MoPtTi in Cmmm
functional: r2SCAN meta-GGA
cell volume per atom: 16 Å³ per atom

tetragonal Sc5Ag4Tl in No. 123
functional: PET-OMat-S (machine-learned potential)
remark: without LO-TO splitting
highest optical phonon frequency at Γ: 201 1/cm

hexagonal V3Hf3GeSi2 in No. 189
functional: DFT (PBEsol)
cell volume per atom: 16 Å³ per atom

trigonal Ga2SiGeO6 in No. 157
functional: HSE06 hybrid DFT
calculated minimum direct energy gap: 4.690 eV

ZnTiN2 in P3m1
functional: HSE06 hybrid DFT
calculated band gap Eg: 2.2 eV

In2O in P-3m1
functional: r2SCAN meta-GGA
elastic tensor component C44: -7.48 GPa

Ag5Al7 in Amm2
functional: DFT (PBEsol)
cell volume per atom: 16 Å³ per atom

rhombohedral LiSmSe2 in No. 166
functional: DFT (PBEsol)
DOS within ~0.2 eV of EF: 2.350 states/eV per atom
mean Fermi speed: 0.551 10⁵ m/s
near-EF spin polarization: 99.29 %
highest spin magnetic moment among all atomic sites: 5.204 μB

Na4SnPb3Br12 in I4/m
functional: HSE06 hybrid DFT
cell volume per atom: 37 Å³ per atom

tetragonal Ba6MgCu in No. 139
functional: r²SCAN+SOC
DOS within ~0.2 eV of EF: 1.187 states/eV per atom

tetragonal CdSnP2 in No. 115
functional: SevenNet-l3i5 (machine-learned potential)
Hill shear modulus: 25.08 GPa
E_VRH: 64.94 GPa
elastic tensor component C11: 89.47 GPa
elastic tensor component C12: 22.57 GPa
elastic tensor component C13: 42.79 GPa
elastic tensor component C33: 80.09 GPa

PbNiC2O6 in R-3m, at 2.5 GPa
functional: DFT (PBEsol)
cell volume per atom: 11 Å³ per atom

cubic Ba2ZnSeO6 in No. 225, uniaxial strain ∥ [001]: +2.4%, transverse dimensions constant
functional: BEEF-vdW
E_strained − E_unstrained: 2.338 meV atom⁻¹
uniaxial stress σ (positive in tension): 2.595 GPa

tetragonal RuCu5 in No. 123
functional: HSE06 hybrid DFT
DOS within ~0.2 eV of EF: 0.357 states/eV per atom

MnRu2Co3 in C2/m, on the lattice of MnFe2Co3
functional: DFT (PBEsol)
DOS within ~0.2 eV of EF: 1.405 states/eV per atom
near-EF spin polarization: -7.84 %
highest spin magnetic moment among all atomic sites: 1.934 μB

trigonal Pb2Cd2SSe3 in No. 156
functional: mTASK
hole effective mass mh* harmonically averaged over directions: 0.666 m_0

RbGeO in I4/mmm
functional: r2SCAN meta-GGA
reflectivity at 589 nm: 90.12 %
refractive index at 589 nm: 0.072
extinction coefficient k at 589 nm: 1.327
refractive index at 193 nm: 1.694
extinction coefficient k at 193 nm: 1.345

triclinic C10H8Br2Cl2N2Pd in No. 2, at 2 gigapascals
functional: r²SCAN+D3(BJ)
lowest zone-center optical phonon frequency (negative if imaginary): 46.63 1/cm

rhombohedral Al7As3Bi4 in No. 160
functional: HSE06 hybrid DFT
calculated minimum direct energy gap: 0.247 eV

tetragonal ScCo2Sn in No. 123, ordering with P4/mmm symmetry, 67% of pairs unlike
functional: DFT (PBEsol)
DOS within ~0.4 eV of EF: 0.608 states/eV per atom
near-EF spin polarization: 10.67 %
highest spin magnetic moment among all atomic sites: 0.504 μB
magnetocrystalline anisotropy energy (positive for an easy axis): 0.003 meV atom⁻¹
magnetocrystalline anisotropy energy density (positive for an easy axis): 0.035 MJ/m³
orbital moment m_orb of the most strongly magnetic element: 0.025 μB
experiment: ScCo2Sn (Fm-3m): ordered moment 0.55 μB (for Co, magnetization at 5 K)

tetragonal HfTaAg in No. 129
functional: DFT-LDA
remark: doubtful: it includes the strain energy of another functional's geometry
formation energy from the elements: -0.1 eV per atom

tetragonal WGe in No. 129
functional: r2SCAN meta-GGA
formation energy from the elements: 0.1 eV per atom

tetragonal ZnGa3 in No. 123, uniaxial strain ∥ [110]: +1.5%, transverse dimensions constant
functional: DFT (PBEsol)
DOS within ~0.2 eV of EF: 0.402 states/eV per atom
mean Fermi speed: 11.81 10⁵ m/s
uniaxial stress σ (positive in tension): 1.698 GPa

trigonal AgLi2AcBi2 in No. 164, in the unit cell of NaLi2AcBi2
functional: HSE06 hybrid DFT
calculated minimum direct energy gap: 0.677 eV

Mg2CdS2Te in P3m1
functional: DFT (PBEsol)
DOS within ~0.2 eV of EF: 0.114 states/eV per atom

orthorhombic Co5Ni3Pt2 in No. 38
functional: EAM (force field)
remark: without LO-TO splitting
highest optical phonon frequency at Γ: 304 1/cm

HfSnTe4 in P-3m1, at 8 GPa
functional: HSE06+D3(BJ)
DOS within ~0.4 eV of EF: 0.269 states/eV per atom

Pb2LiCuS2F2 in P-4m2, -3.6% biaxial strain in the (001) plane
functional: HSE06 hybrid DFT
average electron effective mass: 0.32 m_0

rhombohedral TlGaF6 in No. 148, biaxially strained by +3% in the (0001) plane
functional: TASK
calculated minimum direct energy gap: 4.506 eV

WNi2Si2 in I4/mmm, on the lattice of NbNi2Si2
functional: PBEsol+DMFT
largest paramagnetic-state d-shell local moment at long times: 0.000 μB
largest instantaneous d-electron local moment: 0.937 μB
QP mass enhancement: 1.055

cubic Ca6HfS8 in No. 225, uniaxially strained by -3% along [111]
functional: HSE06 hybrid DFT
calculated minimum direct energy gap: 3.128 eV
hole effective mass mh* harmonically averaged over directions: 0.632 m_0
E_strained − E_unstrained: 5.626 meV atom⁻¹
uniaxial stress σ (positive in tension): -2.353 GPa

GaSeF in C2/m
functional: SevenNet-0+D3(BJ) (machine-learned potential)
remark: doubtful: the cell is unstable against strain in DFT
incompressibility: 18 GPa